| crystal | symmetry | system | method | remark | result | expt. |
|---|---|---|---|---|---|---|
| CoRhNiAg | Cmm2 | - | PBEsol | - | calculated energy gap 0.00 eV | - |
| Zr3P4 | I-43d | - | SevenNet-l3i5 (machine-learned potential) | - | cell volume per atom 17.6 Å3/atom | - |
| cubic ZrO2 | Fm-3m | - | MACE-MPA-0 (machine-learned potential) | - | relative energy vs. the Pbcn polymorph 45.71 meV per atom | - |
| Ag3TlGa2Se6 | I-4 | - | PET-MAD-S 1.6 (machine-learned potential) | - | E_form -0.45 eV per atom | - |
| Sc4BiSe3 | Pmmm | - | MACE-MPA-0 (machine-learned potential) | - | B_0 67 GPa | - |
| Mn3Fe3PtCo | P4mm | under biaxial strain of -0.75% in the (001) plane | r2SCAN | - | DOS within ~0.2 eV of E_F 1.005 states/eV per atom; spin polarization around the Fermi energy -3.87 %; highest spin moment of any atom 3.045 Bohr magnetons | - |
| NbCo4Al3 | P4/mmm | - | LDA | - | cell volume per atom 11.5 Å3/atom | - |
| BeAg2SnTe3S | P1 | - | r2SCANh | - | calculated energy gap 1.32 eV | - |
| epsilon-Cu3Sn | Pmmn | uniaxial strain ∥ [010]: -2.4% | PBEsol | - | cell volume per atom 13.8 Å3/atom | unstrained Cu3Sn (Pmmn): volume 14.05 Å³/atom (diffraction) |
| B2 MgO | - | - | DD-RSH-CAM | - | calculated lowest direct bandgap 6.890 eV | MgO (cubic, Fm-3m): band gap 7.5 eV |
| ordered Cd0.8Zn0.2S0.6Te0.4 | Cm | - | PBEsol | doubtful | hole effective mass m_h* harmonically averaged over directions 0.194 m_0 | - |
| CaMgPH | P63mc | - | r2SCAN | - | E_form -0.93 eV per atom | - |
| Co2RuNi2Al5 | P4mm | - | r2SCAN | - | net magnetic moment μ 0.08 μ_B/atom | - |
| 15R-SiC | - | uniaxial strain ∥ [1-100]: -0.8% | OFR2 | - | hole effective mass m_h* harmonically averaged over directions 0.713 m_0 | SiC (6H, P63mc): hole mass 1 m_e (p-type, Hall measurements) |
| BaSrLaTaO6 | Cm | -1.5% uniaxial strain along [001] | PBEsol | - | m_e* 0.84 m_0 | - |
| LiMn2Rh3 | P4/mmm | - | LDA | doubtful: it includes the strain energy of another functional's geometry | E_form 0.05 eV per atom | - |
| MoN | Pnma | -1.6% uniaxial strain along [001] | MGGAC | - | DOS within ~0.2 eV of E_F 0.368 states/eV per atom | - |
| ZrMo2SnSe8 | P2/m | - | r2SCAN+rVV10 | - | minimum distance from Mo to its nearest neighbors 2.587 Å; longest Mo bond length in the first coordination shell 2.596 Å | - |
| ordered K0.25Li0.75HSe | P2 | - | PET-OMAD-S (machine-learned potential) | - | cell volume per atom 19.9 Å3/atom | - |
| Zn4O3S | I-42m | uniaxial strain ∥ [110]: +1.6% | optB88-vdW | - | hole effective mass m_h* harmonically averaged over directions 0.408 m_0 | - |
| Ag3CoCu6Al2 | Cm | - | r2SCAN | - | DOS within ~0.4 eV of E_F 0.314 states/eV per atom; spin polarization around the Fermi energy -8.18 %; highest spin moment of any atom 1.982 Bohr magnetons | - |
| C10H12N2O4 | P-1 | - | HSE06+BSE | - | E_b (lowest direct exciton) 1.921 eV; E_opt (first bright exciton) 4.292 eV; n(589 nm) with excitonic effects 1.816 | - |
| Al7As4Sb3 | R3 | uniaxial strain ∥ [0001]: +2.4% | HSE06 | - | calculated lowest direct bandgap 2.172 eV; hole effective mass m_h* harmonically averaged over directions 0.237 m_0; strain energy per atom 5.364 meV per atom; uniaxial stress (tension positive) 2.808 GPa | - |
| monoclinic Y2O3 | - | at 5 GPa | HSE06 | - | calculated energy gap 5.69 eV | Y2O3 (Ia-3) at ambient pressure: band gap 5.6 eV (approximate) |
| Pt7Ni5 | Pmm2 | -2% biaxial strain in the (010) plane | HSE06 | - | DOS within ~0.4 eV of E_F 0.354 states/eV per atom; spin polarization around the Fermi energy -12.31 %; highest spin moment of any atom 1.316 Bohr magnetons | - |
| AuPd2CuSn2 | P3m1 | uniaxial strain ∥ [1-100]: +0.5% | r2SCAN | doubtful: the cells may differ in a second way, such as a distortion that only some of them made, so their differences needn't come from the stated change | minimum distance from Cu to its nearest neighbors 2.653 Å | - |
| V2CAs2 | R-3m | +1.5% biaxial strain in the (0001) plane | rev-vdW-DF2 | - | cell volume per atom 15.0 Å3/atom | - |
| PtPd5 | C2/m | - | MACE-MPA-0 (machine-learned potential) | - | wavenumber of the lowest-lying optical phonon at the Brillouin zone centre (negative if imaginary) 92.75 1/cm | - |
| KCdInCl6 | P312 | cell parameters taken from RbCdInCl6 | HSE06 | - | calculated lowest direct bandgap 5.036 eV | - |
| CuMnO2 | P-1 | uniaxial strain ∥ [100]: +2% | r2SCAN | - | hole effective mass m_h* harmonically averaged over directions 2.256 m_0; highest spin moment of any atom 3.718 Bohr magnetons; strain energy per atom 2.790 meV per atom; uniaxial stress (tension positive) 4.168 GPa | unstrained CuMnO2 (triclinic, magnetically ordered, P-1): ordered moment 3.05 μB (powder, for Mn, earlier neutron diffraction) |
| C2Cl4N3P | Cmcm | at 2 GPa | GW (G₀W₀@HSE06) | - | calculated energy gap 6.15 eV | - |
| C10H12As2O4 | P-1 | - | HSE06+D3 | - | calculated energy gap 5.01 eV | - |